formula & space group & case & measured & theory & remark & result \\
\hline
K6MnSe4 & P63mc & spins alternating (0001) planes & - & GGA-PBEsol & - & max. atomic spin moment m$_{s}$ 4.146 Bohr magnetons; ΔE vs. FM start -3.12 meV per Mn atom \\
V$_{2}$SbTe$_{2}$ & #194 & - & - & HSE & - & max. atomic spin moment m$_{s}$ 1.954 Bohr magnetons \\
Na$_{2}$MnFeF$_{6}$ (sodium manganese iron fluoride) & #12 & - & - & GGA-PBEsol & not the ground state & max. atomic spin moment m$_{s}$ 4.606 Bohr magnetons \\
ordered MnZr$_{0.5}$Ti$_{0.5}$O$_{3}$ & #146 & - & - & LDA+U & - & max. atomic spin moment m$_{s}$ 4.530 Bohr magnetons \\
Mg$_{4}$InCrO$_{7}$ (magnesium indium chromium oxide) & #194 & - & - & r²SCAN & - & max. atomic spin moment m$_{s}$ 2.900 Bohr magnetons \\
Mn$_{2}$TeO$_{6}$ & #136 & uniaxial [110] strain of -2% & - & GGA-PBEsol & - & max. atomic spin moment m$_{s}$ 2.911 Bohr magnetons; strain energy 4.671 meV/atom; uniaxial stress σ (positive in tension) -6.879 GPa \\
CrNbS2O10 & P4 & - & - & LAK & - & max. atomic spin moment m$_{s}$ 2.491 Bohr magnetons \\
ScAu$_{2}$FeO$_{4}$ (scandium gold iron oxide) & #12 & (001)-plane biaxial strain: +1%, cell clamped out of plane & - & r²SCAN & - & max. atomic spin moment m$_{s}$ 4.060 Bohr magnetons; strain energy 2.062 meV/atom; mean in-plane normal stress in the tension-positive convention 2.864 GPa \\
neodymium cuprate (Nd$_{2}$CuO$_{4}$) & #139 & ε$_{biax}$ = -0.75% in the (001) plane & Nd2CuO4 (I4/mmm): ordered moment = 1.3 μB (for Nd, roughly, at 0.4 K, by neutron scattering, on a single crystal) & HSE & - & max. atomic spin moment m$_{s}$ 2.798 Bohr magnetons \\
W$_{3}$VSe$_{4}$Te$_{4}$ & #156 & - & - & HSE & - & max. atomic spin moment m$_{s}$ 1.336 Bohr magnetons \\
V2S3Se & P3m1 & - & - & GGA-PBE & - & max. atomic spin moment m$_{s}$ 0.563 Bohr magnetons \\
CuFeHf$_{2}$O$_{6}$ (copper iron hafnium oxide) & #146 & - & - & r2SCAN+rVV10 & - & max. atomic spin moment m$_{s}$ 3.891 Bohr magnetons \\